Calculated properties

Q: What does HSEsol give for tetragonal CaCu₂Zn₉ in I4₁/amd?
A: The mean atomic volume is 15 Å3/atom.

Task: estimate the r²SCAN result for triclinic Na₄O₄Si in P1̄.
Answer: mean atomic volume 13 Å3/atom
Experimentally, Na4O4Si (P-1) has a volume of 12.71 Å³/atom (diffraction).

Q: What does r²SCAN+U give for monoclinic Ca₂Ni₃O₈ in C2/m?
A: The mean atomic volume is 11 Å3/atom.

Task: estimate the r²SCAN result for hexagonal HoMn₆Sn₆ in P6/mmm.
Answer: mean atomic volume 19 Å3/atom

Q: What does rev-vdW-DF2 give for monoclinic Bi₂Te₃ in C2/m?
A: The mean atomic volume is 34 Å3/atom.
Experiment gives Bi2Te3 (R-3m) a volume of 33.87 Å³/atom (diffraction).

Q: What does rev-vdW-DF2 give for monoclinic LiOH·H₂O in C2/m?
A: The mean atomic volume is 8 Å3/atom.
In the lab, it shows a volume of 7.59 Å³/atom (diffraction).

Q: What does r²SCAN+U give for monoclinic HfO₉V₃ in C2?
A: The mean atomic volume is 14 Å3/atom.

Task: estimate the r²SCAN+rVV10 result for cubic AgTe₂ in Pa3̄.
Answer: mean atomic volume 28 Å3/atom

Q: What does r²SCAN+U give for Mg2MnTa2O8 in C2/c?
A: The mean atomic volume is 11 Å3/atom.

Q: What does r²SCAN give for monoclinic Ca₃O₁₂Ru₄Sr in Pm?
A: The mean atomic volume is 12 Å3/atom.

Task: estimate the r²SCAN result for Heusler NbNi₂Sn.
Answer: mean atomic volume 15 Å3/atom
In the lab, it shows a volume of 14.74 Å³/atom (diffraction).

Q: What does r²SCAN give for rhombohedral C₃Hf₄N in R3̄m?
A: The mean atomic volume is 12 Å3/atom.

Task: estimate the r²SCAN+rVV10 result for orthorhombic Dy₃GaS₆ in Cmc2₁.
Answer: mean atomic volume 22 Å3/atom

Q: What does r²SCAN give for tetragonal Fe₃LiNi₁₂ in P4/mmm?
A: The mean atomic volume is 11 Å3/atom.

Q: What does r²SCAN give for orthorhombic As₂Se₅ in Fdd2?
A: The mean atomic volume is 33 Å3/atom.

Q: What does r²SCAN give for monoclinic H₅NaO₆P₂ in Cc?
A: The mean atomic volume is 10 Å3/atom.